[r2SCAN+D3(BJ)] USeO5 in P21/m, #11, P substitutional on O (P_O) (site 1 of 3), 1 in 20: net spin moment of the cell = 1 μB, largest spin moment on one atom = 0.338 μB
[GGA-PBEsol] Tl2ZrSe3 in P21/m, #11: elastic Debye temperature = 173.9 K
[GGA-PBEsol] (111) bcc Sr surface, 8.1 Å film: work function = 2.48 eV [lab value: Sr (Fm-3m): work function = 2.59 eV (experimental value quoted from Michaelson's 1977 compilation)]
[PBEsol+D3(BJ)] AuAlSeS in Cm, #8: volume = 20.1 Å³/atom
[vdW-DF3-opt2] (110) Zr2TiNi surface in P4mm, #99, 6.5 Å film: calculated band gap = 0.00 eV
[SevenNet-l3i5 (machine-learned potential)] YCu3O4 in Pm-3n, #223, P substitutional on O (P_O), 1 in 16: substitution energy = 3.48 eV
[TM] Ga4Te2SeS, neutral Ga vacancy (site 7 of 8) in a sheet, 32-atom cell, from the pure elements (remark: doubtful: it includes the strain energy of another functional's geometry): formation energy = 2.66 eV
[PET-OMat-S (machine-learned potential)] Rh4Ni2In2BC in I4/mmm: transverse speed of sound in a polycrystal = 2.607 km/s, elastic Debye temperature = 367.7 K
[GAM] BeZnSiGeAs4 in I-4, #82: hole mass (harmonic mean over directions) = 0.158 m_e, energy of mixing from BeZnGe2As4 and BeZnSi2As4 in the I-4 structure = 5.252 meV/atom
[HISS] BaMnPtO6 in P312, #149: magnetic moment = 0.11 μB/atom
[HSE] Pt3AgCu2Al2 in Pmmm, #47, neutral Al on the Cu site (Al_Cu), 32-atom cell: density of states within about 0.4 eV of the Fermi level = 0.205 states/eV per atom
[optB88-vdW] Ti5Rh3 in P63/mcm, #193, neutral Rh vacancy (V_Rh), 32-atom cell, Ti-rich (remark: doubtful: it includes the strain energy of another functional's geometry): formation energy = 1.56 eV
[HSE] MnCo2Ga3 in P4/mmm, (110) surface, 3.9 Å film: density of states within about 0.2 eV of the Fermi level = 0.246 states/eV per atom, spin polarisation near the Fermi level = -19.83 %, largest spin moment on one atom = 4.168 μB
[r²SCAN] YSc4Pd5 in P4/mmm, #123, Au substitutional on Pd (Au_Pd) (site 2 of 3), 1 in 20: density of states within about 0.4 eV of the Fermi level = 0.614 states/eV per atom
[r²SCAN] LiO2 in Pbca, (001) surface, 3.7 Å film: mean distance to the nearest neighbour = 1.557 Å, distance between the film's outermost nuclei = 2.519 Å, shortest distance between two atoms = 1.350 Å
[r2SCAN+D4+SOC] (11-20) LaOH surface in R-3m, #166, 10.0 Å film: calculated smallest direct gap = 3.268 eV
[GGA-PBEsol] Ti5Co6Cu in Immm, (001) surface, 12.1 Å film: surface energy = 2.33 J/m2
[LDA] La2Zn6Ge3 in P-62m, In substituting for Zn (7-fold site), 1 in 18: density of states within about 0.4 eV of the Fermi level = 0.227 states/eV per atom
[rVV10] In2SeS in Pmn21, #31, sheet, 2 layers: cleavage energy = 0.32 J/m2
[r²SCAN] Al5As2Sb3 in Cm, #8: formation energy = -0.38 eV/atom
[r²SCAN] Y2ScAlO6 in R-3, (11-20) surface, 8.2 Å film: surface energy = 1.31 J/m2
[r²SCAN] Co2N in Pnnm, #58: lattice constant a = 4.207 Å, lattice constant b = 4.559 Å, lattice constant c = 2.798 Å, density = 8.163 g/cm³, mean distance to the nearest neighbour = 1.864 Å, mean distance from N to its 6 nearest neighbours = 1.878 Å [lab value: a = 4.606 Å (X-ray powder photographs, on the paper's own axes), density = 7.66 g/cm³ (X-ray density)]
[GGA-PBEsol] Zr4MnRh3 in P4/mmm, #123, Hf substitutional on Zr (Hf_Zr) (8-fold site), 1 in 16: density of states within about 0.4 eV of the Fermi level = 0.771 states/eV per atom
[GGA-PBEsol] Nb5Fe in P4/mmm (remark: doubtful): magnetic moment = 0.06 μB/atom